Calculations on CsYHgSe3 (space group Cmcm) (on the r2SCAN+rVV10 structure) with QSGW with the vertex yield a calculated E_gap of 3.06 eV. Experimentally, CsYHgSe3 (Cmcm) has a band gap of 2.54 eV (orthorhombic, single crystal, (001) face, measured on (001) crystal face).
Calculations on Ni3Ti-type Pd3Hf with OFR2 yield an E_form of -0.89 eV atom⁻¹. In the lab, it shows a formation enthalpy of -354 kJ/mol (powder, direct synthesis calorimetry).
With rev-vdW-DF2, we obtain for AlNaGe (space group #129) a unit cell dimension a of 4.166 angstrom and a c lattice constant of 7.364 angstrom. Measurements on it find a = 4.163, c = 7.415 Å (anti-PbFCl type, tetragonal, XRD).
With PBE+D3, we obtain for rock-salt HfC (space group Fm-3m) an E_form of -0.98 eV atom⁻¹. In the lab, HfC (Fm-3m) shows a formation enthalpy of -227 kJ/mol (298 K, combustion calorimetry).
Calculations on K3YF6 (space group P21/c) with r²SCAN+D4 yield a calculated smallest direct gap of 7.55 eV.
With PET-MAD (a learned potential that was trained on r²SCAN), at its own relaxed structure and not DFT's, we obtain for orthorhombic sodium borofluoride an E_form of -3.19 eV atom⁻¹. As measured, NaBF4 (Cmcm) has a formation enthalpy of -1844.7 kJ/mol (298 K).
Calculations on sodium lutetium sulfide (space group #166) with vdW-DF2 yield a calculated E_gap of 2.47 eV.
With r²SCAN+D3, we obtain for δ-YH2 (space group Fm-3m) a unit cell dimension a of 5.177 angstrom. In experiments on it, a = 5.21 Å (β (fluorite), 300 K).
With HSEsol, we obtain for ZnNd2BaO5 (space group #140) (remark: of the electrons alone, at long wavelengths) a real part of the refractive index of 2.05 and a double refraction of 0.0181.
With RPBE, we obtain for rock-salt LaN (space group Fm-3m) a vL of 5.52 km s⁻¹, a shear wave velocity of 3.12 km s⁻¹ and a Debye temperature θD of 386 K. In experiments on it, the Debye temperature is 300 K (calorimetric).
Calculations on InHfPd2 (space group #225) with r²SCAN+D3 yield an average volume per atom of 17.3 Å^3/atom.
With r²SCAN+rVV10, we obtain for Mo3Mn2O8 (space group #186) a μ_spin(Mn) of 4.04 μB and a μ_spin(Mo) of 0.01 μB. Experiment gives it an ordered moment of 4.2 μB (for Mn, with the two Mn sites' moments constrained to be equal, at 2 K, by neutron diffraction, on a powder).